| crystal | symmetry | theory | remark | result | experiment |
|---|---|---|---|---|---|
| monoclinic CoGe | - | DFT-PBEsol | - | calculated band gap 0.00 eV | CoGe (P213): band gap = 0 eV (metallic, no gap) |
| Ni₄BeSi (nickel beryllium silicide) | P4mm, #99 | DFT-r2SCAN | the magnetic order is undecided | largest atomic moment 0.30 μB; magnetisation 0.06 T; size of the spin polarisation at Fermi level 53 %; lead of parallel spins over the best other order 1 meV per magnetic atom | - |